DFT results

## TlSbF6 (R-3)
r2SCAN+SOC results
mean atomic volume: 16.1 Å^3/atom

## RuSe$_2$ (Pnnm)
WC results
mean atomic volume: 18.1 Å^3/atom
experiment: RuSe2 (Pa-3): volume = 17.41 Å³/atom (diffraction)

## PbSnGe$_3$Si$_3$ (Pm)
SevenNet-0 (machine-learned potential) results
mean atomic volume: 26.0 Å^3/atom

## Ag$_2$PbSe$_2$ (P$\bar{3}$m1)
DFT-PBEsol results
mean atomic volume: 23.6 Å^3/atom

## ScZn2SbO6 (R3), +3.6% uniaxial strain along [0001]
DFT-PBEsol results
mean atomic volume: 11.3 Å^3/atom

## zircon-type VBiO$_4$, biaxially strained by +0.8% in the (001) plane
MACE-MPA-0 (machine-learned potential) results
mean atomic volume: 15.0 Å^3/atom
experiment: unstrained VBiO4 (I41/amd): volume = 14.63 Å³/atom (diffraction)

## CuAgBa$_2$As$_2$ (P$\bar{6}$m2)
rev-vdW-DF2 results
mean atomic volume: 27.2 Å^3/atom

## In$_3$BN$_3$P (P3m1), biaxially strained by -2% in the (11$\bar{2}$0) plane
AM05 results
mean atomic volume: 14.3 Å^3/atom

## HgNaSbS$_4$ (I$\bar{4}$)
MACE-MPA-0 (machine-learned potential) results
mean atomic volume: 30.9 Å^3/atom

## zinc blende ZnTe, biaxially strained by -1% in the (001) plane
PET-MAD-S 1.6 (machine-learned potential) results
mean atomic volume: 28.3 Å^3/atom
experiment: unstrained ZnTe (F-43m): volume = 28.08 Å³/atom (diffraction)

## Ag5Sn (R32)
DFT-HSE06 results
mean atomic volume: 18.6 Å^3/atom

## low quartz (SiO$_2$), +0.5% [0001] uniaxial strain
Tersoff (force field) results
mean atomic volume: 13.8 Å^3/atom
experiment: unstrained SiO2 (P3221): volume = 12.58 Å³/atom (298 K, diffraction)

## SnGdN (P4/nmm), pressure: 0.5 GPa
HSEsol results
mean atomic volume: 21.8 Å^3/atom

## NaCl-type BaO
rigid-ion Morse (force field) results
mean atomic volume: 20.8 Å^3/atom

## TaWNb (Amm2)
DFT-PBEsol results
mean atomic volume: 16.8 Å^3/atom

## KAg2SbSe4 (I-42m), -1% biaxial strain in the (100) plane
r2SCAN-L results
mean atomic volume: 29.4 Å^3/atom

## Zn$_2$BeSe$_2$Te (P3m1)
DFT (LDA) results
mean atomic volume: 21.5 Å^3/atom

## Co$_2$TaB$_2$ (I4/mmm)
DFT-PBEsol results
mean atomic volume: 9.4 Å^3/atom

## Nb$_5$Hf (Cmmm)
DFT-HSE06 results
mean atomic volume: 18.6 Å^3/atom

## AlCdCuS$_3$ (Cm)
DFT-r2SCAN results
mean atomic volume: 20.5 Å^3/atom

## ordered Hg$_{0.2}$Zn$_{0.8}$Te (I$\bar{4}$m2), pressure: 6 GPa
DFT-HSE06 results
mean atomic volume: 27.3 Å^3/atom

## Ni$_5$Ir (Cmmm), biaxially strained by -0.75% in the (010) plane
DFT-HSE06 results
remark: doubtful: the cell isn't fully relaxed
mean atomic volume: 11.8 Å^3/atom

## CaRbSb (P4/nmm)
DFT-HSE06 results
mean atomic volume: 41.4 Å^3/atom

## CoFe$_3$S$_4$ (I$\bar{4}$2m)
r2SCAN+D3(BJ) results
mean atomic volume: 15.6 Å^3/atom

## Ir6SiGe (I-42m), +0.75% uniaxial strain along [001]
DFT-r2SCAN results
mean atomic volume: 14.0 Å^3/atom

## Sc3Rh2In3 (P-62m)
DFT-PBEsol results
mean atomic volume: 19.2 Å^3/atom

## SnIn$_2$CaO$_6$ (R3), pressure: 6 GPa
DFT-r2SCAN results
mean atomic volume: 12.6 Å^3/atom

## In2Ga2N3Sb (R3m), at 8 GPa
DFT (LDA) results
mean atomic volume: 15.7 Å^3/atom

## Hf$_2$CAs (P6$_3$/mmc)
SevenNet-l3i5 (machine-learned potential) results
mean atomic volume: 15.9 Å^3/atom

## Ba2TiSnO6 (Amm2)
SevenNet-l3i5 (machine-learned potential) results
mean atomic volume: 14.1 Å^3/atom

## GeSi$_5$ (Cmc2$_1$)
GFN1-xTB (tight binding) results
mean atomic volume: 24.0 Å^3/atom

## CsRbNaP (P63mc)
DFT-HSE06 results
mean atomic volume: 37.9 Å^3/atom